cubic germanium telluride (Fm3̄m) by HSE06 hybrid DFT => computed band gap 0.5 eV; vs expt.: GeTe (distorted rock salt, R3m): band gap 0.6 eV
tetragonal yttrium oxyselenide (I4/mmm), at the lattice parameters of Sc₂O₂Se by DFT-LDA => computed band gap 2.4 eV
tetragonal Ni₃Cu₃Sb₂ (P4̄m2) by GGA-PBEsol => computed band gap 0.0 eV
rhombohedral Nb₃Mo₃CuAl (R3) by GGA-PBE => computed band gap 0.0 eV
tetragonal calcium bromide (P4₂/mnm), at the lattice parameters of CaCl₂ by GW (G0W0 from LDA) => computed band gap 6.9 eV
trigonal InAl₂Sb₃ (P3m1), +0.5% [0001] uniaxial strain by DFT-LDA => computed band gap 0.5 eV
cubic barium titanate (Pm3̄m), -2.4% [111] uniaxial strain by HSE03 => computed band gap 2.8 eV; vs expt.: unstrained BaTiO3 (Pm-3m): band gap 3.41 eV (thermal gap from high-temperature equilibrium conductivity (above 600 C), conductivity minimum vs PO2)
BaSrF2Cl2 (Imma) by r2SCAN meta-GGA => computed band gap 6.2 eV
GaAl5As6 (Cm) by HSE06@PBE => computed band gap 2.1 eV
orthorhombic Zr₃Ta₃Sn₄ (Amm2), at the lattice parameters of Zr₃Ta₃Pb₄ by GGA-PBE => computed band gap 0.0 eV
Bi2CoNiO6 (P4mm), -2% uniaxial strain along [001] by rev-vdW-DF2 => computed band gap 0.0 eV
NaAgBrI (R3m) by PBE+D3 => computed band gap 1.9 eV
orthorhombic ordered PbS₀.₅Se₀.₅ (Amm2) by HSE06@PBE => computed band gap 1.2 eV; vs expt.: PbS0.5Se0.5 (alloy, Fm-3m): band gap 0.33 eV (300 K)
tetragonal YAgOS (I4̄m2), at 4 gigapascals by GGA-PBEsol => computed band gap 0.0 eV
anti-Ruddlesden-Popper Sr₄Sb₂O by HSE06@PBE => computed band gap 1.6 eV
cubic PbSi₅N₈ (F4̄3m), at the lattice parameters of GeSi₅N₈ by GFN1-xTB (tight binding) => computed band gap 3.9 eV
hexagonal TiReGe (P6̄2m), +1% [112̄0] uniaxial strain by GGA-PBE => computed band gap 0.0 eV
BaCaTi2O6 (P4mm), on the lattice of BaSrTi2O6 by GGA-PBE => computed band gap 1.7 eV
MgCd2ZnSe4 (I-4), +2.4% biaxial strain in the (001) plane by WC => computed band gap 1.0 eV
InGaAl2O6 (R3) by HSE06@PBE => computed band gap 4.8 eV
hexagonal AlBN₂ (P6̄m2) by HSEsol => computed band gap 3.6 eV
trigonal InGaAlN₃ (P3m1), (0001) in-plane biaxial strain of +2.25% by GW (G0W0 from PBE) => computed band gap 1.4 eV
orthorhombic HfSn₂SiO₈ (Cmmm) by HSE06@PBE => computed band gap 4.1 eV
BaSbCl (Cc), +1% uniaxial strain along [010] by GGA-PBE (remark: doubtful: the gap is so narrow that the bands may be crossed or inverted) => computed band gap 0.1 eV